1. CdSnCs₂I₆ (P4/m, No. 83), -0.75% (100) biaxial strain: GGA-PBEsol hole mass (harmonic mean over directions) 0.289 m_e
2. ScAlSb2 (P3m1): GGA-PBE (remark: doubtful) hole mass (harmonic mean over directions) 0.379 m_e
3. Cd6SeS2Te3 (P31m): r2SCAN meta-GGA hole mass (harmonic mean over directions) 0.251 m_e
4. Sb₄S₃Se₃ (Pmc2₁, No. 26), +1.2% strain applied along the [001] axis: PBE+D3(BJ) hole mass (harmonic mean over directions) 0.578 m_e, energy relative to the unstrained cell 0.366 meV/atom, uniaxial stress, positive in tension 0.418 GPa
5. layered MnLi₂O₃: AM05 hole mass (harmonic mean over directions) 3.394 m_e, largest spin moment on one atom 2.462 μB; vs expt.: ordered moment = 2.345 μB (for Mn, 6 K, neutron powder diffraction)
6. YScAlN3 (Imm2), +1.2% biaxial strain in the (001) plane: mBJ hole mass (harmonic mean over directions) 0.493 m_e
7. SnSi₃C₄ (Amm2, No. 38), +1.6% strain applied along the [100] axis: GGA-PBE hole mass (harmonic mean over directions) 0.455 m_e
8. ZnMgSe₂ (Fd3̄m, No. 227): AM05 hole mass (harmonic mean over directions) 0.530 m_e, energy relative to the R-3m order -0.007 meV/atom
9. LiCuCl2 (R-3m), at 6 GPa: r2SCAN meta-GGA hole mass (harmonic mean over directions) 1.607 m_e
10. α-HFeO₂, +3% (010) biaxial strain: GGA-PBE (remark: doubtful) hole mass (harmonic mean over directions) 1.639 m_e
11. B₆N₅P (Cm, No. 8), -1% (010) biaxial strain: GGA-PBEsol hole mass (harmonic mean over directions) 0.334 m_e, energy relative to the unstrained cell 3.799 meV/atom, mean in-plane stress, positive in tension -8.766 GPa
12. moschelite (HgI) (I4/mmm, No. 139), -0.75% strain applied along the [100] axis: r²SCAN+D3(BJ) (remark: doubtful) hole mass (harmonic mean over directions) 0.581 m_e